Calculated properties

orthorhombic HfFeCoNi intermetallic in Pmm2, orthorhombic by WC (remark: doubtful: it includes the strain energy of another functional's geometry) => formation energy from the elements -0.16 eV per atom
Nb4As3P in P1, P1 order with 44% unlike pairs by r2SCAN+D3(BJ)-ATM (remark: doubtful: it includes the strain energy of another functional's geometry) => formation energy from the elements -0.90 eV per atom
RuAl2 in I4/mmm, -1% uniaxial strain along [100] by DFT-PBEsol (remark: without LO-TO splitting) => highest Γ-point phonon frequency 451 cm⁻¹
tetragonal BaCdAsF in P4/nmm, tetragonal, lattice fixed to that of BaCdSbF by DFT-r2SCAN => orientationally averaged effective hole mass (harmonic average) 0.435 mₑ
monoclinic NbWMo₂S₈ (niobium tungsten molybdenum sulfide) in Cm, monoclinic, under 4.5 GPa pressure by PBE+D3(BJ) => mean atomic volume 16.5 Å^3/atom
rhombohedral TaWMoP₃ (tantalum tungsten molybdenum phosphide) in R3, rhombohedral by DFT-PBE => D(E) averaged from about 0.2 eV below to about 0.2 eV above EF 0.504 states/eV per atom, orientationally averaged unscreened plasma frequency 4.774 eV, intraband plasma energy for polarisation parallel to the basal plane 4.168 eV, c-axis Drude plasma frequency 5.799 eV, product of resistivity and electron mean free path, averaged over directions 11.33 10⁻¹⁶ Ω m², basal-plane ρλ 13.54 10⁻¹⁶ Ω m²
hexagonal La₂Mn₂I (lanthanum manganese iodide) in P-6m2, hexagonal, +4.5% shear deformation between [1-100] and [0001] by DFT-PBEsol => σ_shear 1.411 GPa
trigonal Cr₂NCl in P3m1, trigonal by PET-OMat-S (machine-learned potential) => lowest zone-center optical phonon frequency (negative if imaginary) 110.4 cm⁻¹
HfZrTi2Se8 in Pmm2 by GFN1-xTB (tight binding) (remark: doubtful: it relaxed to a cell whose proportions differ from the given one's by over 8%) => mean atomic volume 22.9 Å^3/atom
orthorhombic InBi intermetallic in Pmmn, orthorhombic, biaxially strained by -3% in the (001) plane, cell otherwise fixed by PET-OMAD-S (machine-learned potential) => E(ε) − E(0) 19.52 meV/atom, half-trace of the in-plane stress tensor (compression negative) -3.998 GPa
LuTe3, sheet by DFT-PBEsol => lowest zone-center optical phonon frequency (negative if imaginary) -26.16 cm⁻¹
orthorhombic MnAl₆ by DFT-PBEsol => D(E) averaged from about 0.4 eV below to about 0.4 eV above EF 0.334 states/eV per atom
tetragonal Ti₂Ir₃Pt₃B₂ (titanium iridium platinum boride) in P4mm, tetragonal, under 3 GPa pressure by r2SCAN+SOC => D(E) averaged from about 0.2 eV below to about 0.2 eV above EF 0.461 states/eV per atom
orthorhombic CaSn intermetallic in Cmcm, orthorhombic, uniaxially strained by -2% along [001] by WC (remark: doubtful) => mean Fermi velocity ⟨vF⟩ 4.210 10⁵ m/s
trigonal InGa₂As₂Sb in P3m1, trigonal, (0001) in-plane biaxial strain of +3% by DFT-PBE (remark: doubtful) => D(E) averaged from about 0.2 eV below to about 0.2 eV above EF 0.031 states/eV per atom
Sr2TiTaO6 in P4/mmm, +3% uniaxial strain along [100], other dimensions held by MACE-MPA-0 (machine-learned potential) => E(ε) − E(0) 10.80 meV/atom, uniaxial stress (+ tensile, − compressive) 8.452 GPa
trigonal In₂AlN₃ (indium aluminum nitride) in P3m1, trigonal by DFT-PBEsol => G_VRH 64.15 GPa, Hill-averaged Young's modulus 168.7 GPa, C11 250.4 GPa, C12 101.4 GPa, C13 88.17 GPa
tetragonal HfSiS in P4/nmm, tetragonal, (001) in-plane biaxial strain of +2% by DFT-PBEsol => mean atomic volume 16.7 Å^3/atom [expt.: unstrained HfSiS (P4/nmm): volume 16.52 Å³/atom (diffraction)]
bcc Ni by DFT-PBEsol => crystal density 9.307 g/cm^3, mean nearest-neighbor separation 2.387 Å, a-axis lattice constant 2.756 Å, avg. NN distance at the Ni site (8 neighbors) 2.387 Å [expt.: Ni (bcc, Im-3m): a = 2.82 Å (film, for GaAs(001), epitaxial on GaAs(001), grown at 170 K); Ni (cubic, Fm-3m): density 8.9 g/cm³ (293 K)]
Mg3ZnO4 in P4/mmm by DFT-PBEsol (remark: without LO-TO splitting) => highest Γ-point phonon frequency 602 cm⁻¹
orthorhombic SnGe₅ (tin germanide) in Imm2, orthorhombic, (100) in-plane biaxial strain of +2.4% by GFN1-xTB (tight binding) => mean atomic volume 26.1 Å^3/atom
tetragonal CuCrTe₂ (copper chromium telluride) in P-4m2, tetragonal, uniaxially strained by -1% along [100] by DFT (LDA) => D(E) averaged from about 0.2 eV below to about 0.2 eV above EF 0.483 states/eV per atom, DOS spin polarization near EF 99.49 %, largest local magnetic moment (spin contribution) 3.528 μB
Zr₂SnPtSe₈ (zirconium tin platinum selenide), two-dimensional crystal by rSCAN => VBM depth below vacuum 5.97 eV
monoclinic Ge₄SSeTe₂ in Pm, monoclinic, (001) in-plane biaxial strain of -1.6% by r2SCAN+rVV10 => a-axis lattice constant 4.565 Å, lattice constant b 3.865 Å, unit cell dimension c 11.24 Å, crystal density 5.500 g/cm^3, mean nearest-neighbor separation 2.585 Å, minimum distance from Te to its nearest neighbors 2.709 Å
CdSnPAs in R3m, -2.4% uniaxial strain along [0001] by PBE+D3 => D(E) averaged from about 0.2 eV below to about 0.2 eV above EF 0.227 states/eV per atom, mean Fermi velocity ⟨vF⟩ 3.509 10⁵ m/s, E(ε) − E(0) 3.669 meV/atom, uniaxial stress (+ tensile, − compressive) -1.786 GPa
orthorhombic TaNbCN in Pmm2, orthorhombic, uniaxially strained by -2% along [010] by DFT-PBE => largest N–ligand distance in the first coordination shell 2.257 Å, average transverse strain 0.327 %
Mo2SSe3 in P3m1 by PET-OMat-S+D3(BJ) (machine-learned potential) => mean atomic volume 19.1 Å^3/atom
cubic WS₂ (tungsten sulfide) in Pa-3, cubic, under 0.5 GPa pressure by DFT (LDA) => D(E) averaged from about 0.4 eV below to about 0.4 eV above EF 1.024 states/eV per atom
cubic AlSb (aluminum antimonide) in Pa-3, cubic by PBE+D4 => formation energy from the elements 0.00 eV per atom [expt.: AlSb (sphalerite, F-43m): formation enthalpy -12.44 kcal/mol (298 K, extrapolated from 800 K with constant ΔCp, solid-electrolyte emf)]
rhombohedral InGa₃O₆ (indium gallium oxide) in R3, rhombohedral, biaxially strained by +2% in the (0001) plane, cell otherwise fixed by GFN1-xTB (tight binding) => half-trace of the in-plane stress tensor (compression negative) 5.724 GPa
orthorhombic HfZr₂NbO₈ (hafnium zirconium niobium oxide) in Pmm2, orthorhombic, biaxially strained by +2% in the (001) plane, cell otherwise fixed by DFT-PBEsol => mean nearest-neighbor separation 2.079 Å, minimum distance from Hf to its nearest neighbors 2.078 Å, largest Hf–ligand distance in the first coordination shell 2.080 Å
Al2Ga2P3As in Pm, -0.8% uniaxial strain along [100] by DFT-PBE (remark: doubtful) => electron band mass 0.31 mₑ